Simulation summary

ordered Cd0.5Zn0.5O (No. 141)
functional: PET-MAD-S 1.6 (machine-learned potential)
volume: 11 Å³ per atom

zirconium vanadium nitride (Zr2VN3) (No. 71)
functional: PBEsol
volume: 11 Å³ per atom

CdMn3Se2Te2 (R3m), at 2 GPa
functional: PBEsol
remark: not the ground state
volume: 27 Å³ per atom

Ni-Cu-Al compound Ni2Cu4Al9 (No. 164), under an applied pressure of 5 GPa
functional: PET-OMat-S (machine-learned potential)
volume: 14 Å³ per atom

sodium palladium antimonide (NaPdSb) (No. 194)
functional: PBEsol
volume: 19 Å³ per atom

Ag2AsF5O (No. 44), +2% (001) biaxial strain
functional: r2SCAN
volume: 17 Å³ per atom

InMn2Rh3 (P4/mmm), +1.6% uniaxial strain along [001]
functional: PBEsol
volume: 14 Å³ per atom

AsB4NP2 (No. 25)
functional: LDA
volume: 14 Å³ per atom

KNbO3 (Pm-3m), at 4 GPa
functional: PET-MAD-S 1.6+D3(BJ) (machine-learned potential)
volume: 12 Å³ per atom
lab value: KNbO3 (P4mm) at ambient pressure: volume 12.98 Å³/atom (diffraction)

indium tin antimonide (InSnSb) (No. 160)
functional: r2SCAN
volume: 30 Å³ per atom

mercury magnesium telluride (Hg5Mg2Te7) (No. 166)
functional: SevenNet-l3i5 (machine-learned potential)
volume: 29 Å³ per atom

Np2Rh2Sn (P4/mbm), +3% uniaxial strain along [001]
functional: r2SCAN
volume: 21 Å³ per atom